First-principles data

güggenite (Cu2MgO3), compare: mixture | RPBE | GGA-RPBE atomic volume: 10.96 Å^3/atom | ΔE_f (RPBE): -1.101 eV per atom | maximum local magnetic moment (RPBE): 0.40 Bohr magnetons [experiment: volume 9.94 Å³/atom (diffraction)]